DFT results

Q: What does r²SCAN+rVV10 give for BaIBr2 (space group C2/m)?
A: The volume is 41.1 Å³/atom.

Q: What does r²SCAN give for CaRhSb (space group Pnma)?
A: The volume is 21.7 Å³/atom.

Q: What does HSE06 give for BeIn2O4 (space group I4/mmm)?
A: The volume is 9.6 Å³/atom.

Task: estimate the r²SCAN+D4 result for YTeBr (space group P2_1/m).
Answer: volume 35.8 Å³/atom

Task: estimate the r²SCAN result for Ho2MgGe2 (space group P4/mbm).
Answer: volume 21.8 Å³/atom

Task: estimate the r²SCAN result for Sr7Ge2Te2S7 (space group P3m1).
Answer: volume 27.5 Å³/atom

Task: estimate the r²SCAN result for LaZnSn (space group P-6m2).
Answer: volume 26.4 Å³/atom

Q: What does vdW-DF2 give for N3Br (space group Pmc2_1)?
A: The volume is 25.3 Å³/atom.

Q: What does r²SCAN+rVV10 give for RbIrTe2 (space group R-3m)?
A: The volume is 28.9 Å³/atom.

Q: What does r²SCAN give for CsCl-type LaHg?
A: The volume is 29.6 Å³/atom.
Experiment gives LaHg (Pm-3m) a volume of 28.25 Å³/atom (diffraction).

Q: What does r²SCAN give for HoAl3SiC4 (space group P3m1)?
A: The volume is 11.9 Å³/atom.

Q: What does vdW-DF3-opt2 give for La2TeI2 (space group R-3m)?
A: The volume is 37.8 Å³/atom.

Q: What does PBEsol give for Ba2NiVS6 (space group P-3m1)?
A: The volume is 20.5 Å³/atom.

Q: What does r²SCAN give for Li2AuN3 (space group R-3m)?
A: The volume is 11.1 Å³/atom.

Q: What does r²SCAN+rVV10 give for Rb6Zn2Te7 (space group Cmmm)?
A: The volume is 40.3 Å³/atom.

Q: What does r²SCAN+rVV10 give for H2OF3 (space group C2)?
A: The volume is 10.3 Å³/atom.

Task: estimate the PBEsol result for KAcHf2O6 (space group Pmn2_1).
Answer: volume 13.8 Å³/atom

Q: What does r²SCAN+rVV10 give for ScIBr (space group C2/m) (no spin)?
A: The volume is 29.7 Å³/atom.

Task: estimate the r²SCAN+rVV10 result for CsCuSe (space group Cmcm).
Answer: volume 35.4 Å³/atom

Task: estimate the PBEsol result for Y2TiAl3 (space group R-3m).
Answer: volume 20.4 Å³/atom

Q: What does PBEsol give for CaHgBi (space group F-43m)?
A: The volume is 30.3 Å³/atom.

Task: estimate the r²SCAN+rVV10 result for RbTlSe (space group Pnma).
Answer: volume 34.9 Å³/atom

Q: What does r²SCAN give for Zr2NbO2N3 (space group Cmcm)?
A: The volume is 13.7 Å³/atom.

Task: estimate the r²SCAN+D3 result for ordered BiI0.5Br0.5 (space group C2/m).
Answer: volume 37.5 Å³/atom